cubic potassium hexabromoplatinate(IV) (Fm-3m) was studied in PBE0@PBE, where its calculated direct gap Eg,dir equals 2.806 eV.

ε-iron monosilicide (P2₁3) was studied in revPBE, where its calculated direct gap Eg,dir equals 0.176 eV. Experimentally, FeSi (P213) has a smallest direct gap of 0.08 eV (single crystal, 4.2 K, infrared reflectivity and THz spectroscopy).

Pb₂ZrGeO₆ (Amm2) (-3.6% isotropic strain within the (100) plane) was studied in PBE, where its calculated direct gap Eg,dir equals 2.094 eV.

GeSiO4 (Cmmm) was studied in HSE06, where its calculated direct gap Eg,dir equals 4.752 eV.

ordered Cd₀.₂₅Zn₀.₇₅O (Amm2) was studied in PBEsol, where its calculated direct gap Eg,dir equals 0.266 eV. Experiment gives Cd0.25Zn0.75O (alloy, P63mc) a band gap of 2.46 eV (film, near-band-edge luminescence).

Within r2SCAN, BaCaTi2O6 (Pmm2) (+4.5% uniaxial strain along [010]) is found to have a calculated direct gap Eg,dir of 2.607 eV.

SnCSi₆ (P-42m) (+2.25% strain along [001], no Poisson relaxation) was studied in B3LYP (remark: doubtful: the k-points may have missed a band edge, or a crossing of bands), where its calculated direct gap Eg,dir equals 0.740 eV.

zinc-blende aluminum nitride (biaxially strained by +2% in the (111) plane, cell otherwise fixed) was studied in WC, where its calculated direct gap Eg,dir equals 3.577 eV. When AlN (F-43m) is measured, the smallest direct gap is 5.93 eV (film, spectroscopic ellipsometry).